Calculated properties

Ge2SSe [P21/m], sheet, 2 layers / SCAN / calculated energy band gap 1.33 eV [observed: bulk Ge2SSe (alloy, Pnma): band gap = 1.28 eV (optical absorption)]
NbAs2 [#12], (110) facet, 9.3 Å thin film / PBE / WF 4.99 eV
MgCdZn2O4 [#156] / PBE / length of lattice vector a 3.359 Å / c lattice constant 21.97 Å
Co2NiSi6 [#164], Zn-on-Co substitution (ZnCo), substitution level 1/8 / LDA / density of electronic states g(E) within roughly 0.4 eV on either side of the Fermi level 0.186 states/eV per atom
AlOCl [Pmmn], F substituting for O, 1 in 8 / PBE0@PBE / calculated largest E_g near the Fermi energy 3.460 eV / calculated HOMO-LUMO gap 2.779 eV / net magnetic moment of the simulation cell (spin only) 1 Bohr magnetons / largest local magnetic moment (spin contribution) 0.110 Bohr magnetons
CdMg2HgSTe3 [Pmm2] / PBE / ΔE_f -0.63 eV atom⁻¹
TiFe3Co2 [#65] / AM05 (remark: doubtful) / calculated energy band gap 0.00 eV
TiWGa6 [C2/m], (010) surface, 9.5 Å film / PBE / density of electronic states g(E) within roughly 0.2 eV on either side of the Fermi level 0.585 states/eV per atom
rocksalt BaS [#225] / revPBE+D3 / cell volume per atom 33.1 Å^3/atom [observed: volume = 32.58 Å³/atom (diffraction)]
cuprite (Cu2O), (111) facet, 12.2 Å thin film / PBEsol+U (remark: doubtful: it includes the strain energy of another functional's geometry) / specific surface energy 0.92 J/m2
GeSiO4 [#20] / LDA / cell volume per atom 12.5 Å^3/atom
AgSe [#216], (110) facet, 8.4 Å thin film / PBE / WF 5.68 eV
SnSi2CGe2 [P3m1] / HSE06 / calculated energy band gap 0.16 eV
Sr5SbP2O12 [#10] / PBE / ΔE_f -2.32 eV atom⁻¹
rocksalt SrO, (110) facet, 5.4 Å thin film / PBEsol / calculated energy band gap 1.08 eV [observed: bulk SrO (Fm-3m): band gap = 5.8 eV]
GaSb [#129] / PBEsol (remark: doubtful: it relaxed to a cell whose proportions differ from the given one's by over 8%) / cell volume per atom 23.8 Å^3/atom
InGaAlN3 [#8] / PBE / length of lattice vector a 12.21 Å / b 3.289 Å / c lattice constant 7.841 Å
SnO2 [#122], neutral vacancy on the Sn sublattice (VSn), 24-atom supercell, O-rich conditions / AM05 / defect formation enthalpy ΔH_f 6.33 eV
RbKTc2O8 [#82] / PBEsol / shear modulus (VRH average) 10.16 GPa / modulus of elasticity (Hill average) 26.21 GPa / highest Γ-point phonon frequency of the simulation cell 923.3 cm^-1 / energy relative to the composition-weighted average of KTcO4 and RbTcO4 in their I41/a forms 1.783 meV atom⁻¹ / ν_VRH 0.291 / speed of sound (longitudinal, polycrystalline) 3.129 km/s
Sr2TiNbO6 [#123] / PBE / density of electronic states g(E) within roughly 0.4 eV on either side of the Fermi level 0.214 states/eV per atom
TaW6 [#69], (010) facet, 9.0 Å thin film / r²SCAN / specific surface energy 3.42 J/m2
fcc K / PBE / ρ_calc 0.880 g/cm3 [observed: K (Im-3m): density = 860 kg/m³ (at STP)]
LaIrSi3 [#107] / MACE-MPA-0 (machine-learned potential) / ΔE_f -0.87 eV atom⁻¹
GdAl2GaO6 [#8] / MACE-MPA-0 (machine-learned potential) (remark: doubtful: the cell and its end members may not have kept one structure) / energy relative to the composition-weighted average of AlGaO3 and GdAlO3 in their C2/m forms 83.66 meV atom⁻¹
Ni2GaAs [#31], (100) facet, 10.4 Å thin film / r²SCAN / WF 4.75 eV
TaNbCN [#156], neutral vacancy on the Nb sublattice (VNb), calculated in a cell of 36 atoms / PBE / density of electronic states g(E) within roughly 0.4 eV on either side of the Fermi level 0.502 states/eV per atom
CaCdAsBr [#187], (11-20) facet, 7.2 Å thin film / HSE06 / E_vac − E_VBM 4.96 eV
B2 IrAl [#221] / SevenNet-0 (machine-learned potential) / cell volume per atom 13.8 Å^3/atom
ilmenite-type MnNiO3, neutral vacancy on the Ni sublattice (VNi), calculated in a cell of 40 atoms / PBEsol / average outward breathing displacement of the defect's nearest neighbours 0.069 Å / maximum host-atom displacement 0.117 Å
fluorite CaF2, Se-on-F substitution (SeF), substitution level 1/16 / LDA (remark: doubtful: it includes the strain energy of another functional's geometry) / substitution energy E_sub 9.00 eV
C49-TiSi2, (001) facet, 3.6 Å thin film / PBE / specific surface energy 1.77 J/m2
GaAlP2 [#156], (11-20) facet, 3.9 Å thin film / PBEsol / conduction band minimum below the vacuum level 3.71 eV